According to PBEsol, In3NiPd [P3m1] (+0.75% [0001] uniaxial strain) has a lattice parameter a of 4.430 Å, a unit-cell parameter c of 5.466 Å, a mass density of 9.107 g/cc, a nearest-neighbor distance averaged over all atoms of 2.690 Å, a minimum first-shell distance around In of 2.640 Å and a longest In–X distance (X = first-shell neighbor) of 3.306 Å.
At the r2SCAN level, ScInN2 [P4/mmm] (-0.5% uniaxial strain along [110]) shows a lattice parameter a of 3.232 Å, a unit-cell parameter c of 4.631 Å, a mass density of 6.446 g/cc, a nearest-neighbor distance averaged over all atoms of 2.278 Å, a minimum first-shell distance around Sc of 2.278 Å and a longest Sc–X distance (X = first-shell neighbor) of 2.315 Å.
At the PBEsol level, RbMg4ScAs4 [P2/m] (+2% biaxial strain in the (001) plane) shows a lattice parameter a of 7.198 Å, a lattice constant b of 4.410 Å, a unit-cell parameter c of 7.545 Å, a mass density of 3.656 g/cc, a nearest-neighbor distance averaged over all atoms of 2.705 Å and a minimum first-shell distance around Rb of 3.160 Å.
Measurements on NiGe (Pnma) find a = 5.4, b = 3.45, c = 5.85 Å (powder, X-ray diffraction, on the paper's own axes). At the PBEsol level, orthorhombic NiGe [Pnma] shows a lattice parameter a of 5.323 Å, a lattice constant b of 3.429 Å, a unit-cell parameter c of 5.745 Å, a mass density of 8.320 g/cc, a nearest-neighbor distance averaged over all atoms of 2.323 Å and a minimum nearest-neighbour distance for Ni of 2.323 Å.
At the LDA level, NbTaLi2O6 [R-3] (+2.4% [0001] uniaxial strain) shows a lattice parameter a of 5.063 Å, a unit-cell parameter c of 13.97 Å, a mass density of 6.166 g/cc, a nearest-neighbor distance averaged over all atoms of 1.955 Å, a minimum first-shell distance around Nb of 1.972 Å and a longest Nb–X distance (X = first-shell neighbor) of 1.972 Å.
According to LDA, AgNaSe [P4/nmm] (under biaxial strain of -1.5% in the (001) plane) has a lattice parameter a of 4.069 Å, a unit-cell parameter c of 7.193 Å, a mass density of 5.852 g/cc, a nearest-neighbor distance averaged over all atoms of 2.790 Å, a minimum first-shell distance around Ag of 2.727 Å and a longest Ag–X distance (X = first-shell neighbor) of 3.192 Å.
According to PBE, InMn6Sb [P-6m2] (spins antiparallel between neighbouring (0001) planes) has a lattice parameter a of 5.440 Å, a unit-cell parameter c of 4.363 Å, a mass density of 8.409 g/cc and a nearest-neighbor distance averaged over all atoms of 2.561 Å.
Experimentally, unstrained HfO2 (tetragonal, P42/nmc) has a density of 10 g/cm³. At the PBEsol level, tetragonal hafnium oxide (under biaxial strain of -1.2% in the (001) plane) shows a lattice parameter a of 3.510 Å, a unit-cell parameter c of 5.159 Å, a mass density of 11.00 g/cc, a nearest-neighbor distance averaged over all atoms of 2.045 Å, a minimum first-shell distance around O of 2.045 Å and a longest O–X distance (X = first-shell neighbor) of 2.045 Å.
At the PBE level, W2Ta3C5 [I4/mmm] (4 GPa) shows a lattice parameter a of 3.125 Å, a unit-cell parameter c of 22.15 Å, a mass density of 14.90 g/cc, a nearest-neighbor distance averaged over all atoms of 2.200 Å, a minimum first-shell distance around Ta of 2.188 Å and a longest Ta–X distance (X = first-shell neighbor) of 2.250 Å.
When MgTi2O5 (Cmcm) is measured, a = 3.745, b = 9.728, c = 9.99 Å (diffraction, on the paper's own axes). When unstrained MgTi2O5 (Cmcm) is measured, the density is 3.58 g/cm³. At the r2SCAN level, karrooite (magnesium dititanate) [Cmcm] (under biaxial strain of -2% in the (100) plane) shows a lattice parameter a of 3.799 Å, a lattice constant b of 9.534 Å, a unit-cell parameter c of 9.803 Å, a mass density of 3.742 g/cc, a nearest-neighbor distance averaged over all atoms of 1.884 Å and a minimum first-shell distance around O of 1.802 Å.
At the PBE level, Sr2HfMnO6 [P4/mmm] (-2% uniaxial strain along [001]) (remark: not the ground state) shows a lattice parameter a of 4.054 Å, a unit-cell parameter c of 7.733 Å, a mass density of 6.593 g/cc, a nearest-neighbor distance averaged over all atoms of 2.103 Å, a minimum first-shell distance around Hf of 2.027 Å and a longest Hf–X distance (X = first-shell neighbor) of 2.043 Å.
At the r2SCAN level, GeSn4S2Te3 [I4mm] shows a lattice parameter a of 4.331 Å, a unit-cell parameter c of 30.99 Å, a mass density of 5.681 g/cc, a nearest-neighbor distance averaged over all atoms of 2.795 Å, a minimum first-shell distance around Te of 2.961 Å and a longest Te–X distance (X = first-shell neighbor) of 3.713 Å.
According to PBE, Ti2ZrPb3O9 [P4mm] (under biaxial strain of +1.5% in the (001) plane) has a lattice parameter a of 3.983 Å, a unit-cell parameter c of 13.33 Å, a mass density of 7.483 g/cc, a nearest-neighbor distance averaged over all atoms of 2.048 Å, a minimum first-shell distance around Zr of 1.945 Å and a longest Zr–X distance (X = first-shell neighbor) of 2.076 Å.
At the PBEsol level, FeMn3La4Si4 [I-42m] shows a lattice parameter a of 5.754 Å, a unit-cell parameter c of 14.22 Å, a mass density of 6.266 g/cc and a nearest-neighbor distance averaged over all atoms of 2.571 Å.
According to r2SCAN, Sn8AuSb [C222] has a lattice parameter a of 6.518 Å, a lattice constant b of 12.53 Å, a unit-cell parameter c of 6.748 Å, a mass density of 7.644 g/cc, a nearest-neighbor distance averaged over all atoms of 2.934 Å and a minimum first-shell distance around Sb of 3.165 Å.
According to PBE, Pb2In3Mn2 [Pnma] has a lattice parameter a of 9.475 Å, a lattice constant b of 4.668 Å and a unit-cell parameter c of 15.13 Å.
At the r2SCAN level, GeSc2Se2Te2 [I-4m2] shows a lattice parameter a of 5.779 Å, a unit-cell parameter c of 10.99 Å, a mass density of 5.211 g/cc and a nearest-neighbor distance averaged over all atoms of 2.780 Å.
Experimentally, Al2Ti (I41/amd) has a density of 3.512 g/cm³ (X-ray density). At the PBEsol level, Al2Ti [Cmcm] shows a lattice parameter a of 3.938 Å, a lattice constant b of 12.84 Å, a unit-cell parameter c of 3.758 Å, a mass density of 3.559 g/cc and a nearest-neighbor distance averaged over all atoms of 2.722 Å.
According to PBE, LiBiO3 [R-3c] (+2% biaxial strain in the (0001) plane) has a lattice parameter a of 5.561 Å, a unit-cell parameter c of 14.21 Å, a mass density of 6.911 g/cc, a nearest-neighbor distance averaged over all atoms of 2.011 Å, a minimum first-shell distance around Bi of 2.151 Å and a longest Bi–X distance (X = first-shell neighbor) of 2.151 Å.
According to PBE, NdLaCo10 [Pmmm] has a lattice parameter a of 3.943 Å, a lattice constant b of 5.006 Å and a unit-cell parameter c of 8.751 Å.
At the PBEsol level, YSc2In3N6 [P3m1] (-1% biaxial strain in the (0001) plane) shows a lattice parameter a of 3.262 Å, a unit-cell parameter c of 15.89 Å, a mass density of 6.883 g/cc, a nearest-neighbor distance averaged over all atoms of 2.292 Å, a minimum first-shell distance around Sc of 2.245 Å and a longest Sc–X distance (X = first-shell neighbor) of 2.277 Å.
At the PBE level, BaMgSe2 [R-3m] (at 6 GPa) shows a lattice parameter a of 4.147 Å, a unit-cell parameter c of 20.52 Å, a mass density of 5.209 g/cc and a nearest-neighbor distance averaged over all atoms of 2.859 Å.
According to PBE, ordered In1.5Ga0.5O3 [R3] (-2.4% [0001] uniaxial strain) has a lattice parameter a of 5.473 Å, a unit-cell parameter c of 14.06 Å, a mass density of 6.968 g/cc, a nearest-neighbor distance averaged over all atoms of 2.067 Å, a minimum first-shell distance around O of 1.990 Å and a longest O–X distance (X = first-shell neighbor) of 2.294 Å.
At the PBE+D3(BJ) level, PtTiHfSe6 [P3m1] shows a lattice parameter a of 3.660 Å, a unit-cell parameter c of 16.95 Å, a mass density of 7.562 g/cc, a nearest-neighbor distance averaged over all atoms of 2.580 Å, a minimum first-shell distance around Pt of 2.500 Å and a longest Pt–X distance (X = first-shell neighbor) of 2.505 Å.